{"compound": "B2O3 (diboron trioxide)", "space_group": "Cc", "method": "r²SCAN", "calculated E_gap [eV]": 8.54, "lab value": "B2O3 (α, hexagonal, P3121): band gap 9.0 eV"}
{"compound": "Cs8Ga7TcO16(OH)4", "space_group": "P1", "method": "HSE06", "calculated E_gap [eV]": 2.93}
{"compound": "CaSc2S4", "space_group": "Pnma", "method": "HSE06", "calculated E_gap [eV]": 2.26}
{"compound": "Mn2VGa", "space_group": "Fm-3m", "method": "PBEsol", "calculated E_gap [eV]": 0.00}
{"compound": "Ag2HgZnBr4", "space_group": "I-42m", "method": "HSE06", "calculated E_gap [eV]": 1.75}
{"compound": "Ga2Te5 (digallium pentatelluride)", "space_group": "I4/m", "method": "HSE06", "calculated E_gap [eV]": 1.51, "lab value": "Ga2Te5 (I4/m): smallest direct gap 1.36 eV (film, optical absorption corrected for scattering)"}
{"compound": "PbMg2O4", "space_group": "Pnma", "method": "HSE06", "calculated E_gap [eV]": 2.18}
{"compound": "Tl2YCuSe3", "space_group": "P63/mmc", "method": "HSE06", "calculated E_gap [eV]": 1.14}
{"compound": "ScIrS3", "space_group": "R-3", "method": "r²SCAN+rVV10", "calculated E_gap [eV]": 0.89}
{"compound": "KNa2Sc2TiSe6", "space_group": "C2/m", "method": "r²SCAN", "calculated E_gap [eV]": 0.48}
{"compound": "AlOsO4", "space_group": "P-421m", "method": "HSE06", "calculated E_gap [eV]": 1.54}
{"compound": "Sc6Mn3Ni7Ga2", "space_group": "C2/m", "method": "r²SCAN", "calculated E_gap [eV]": 0.00}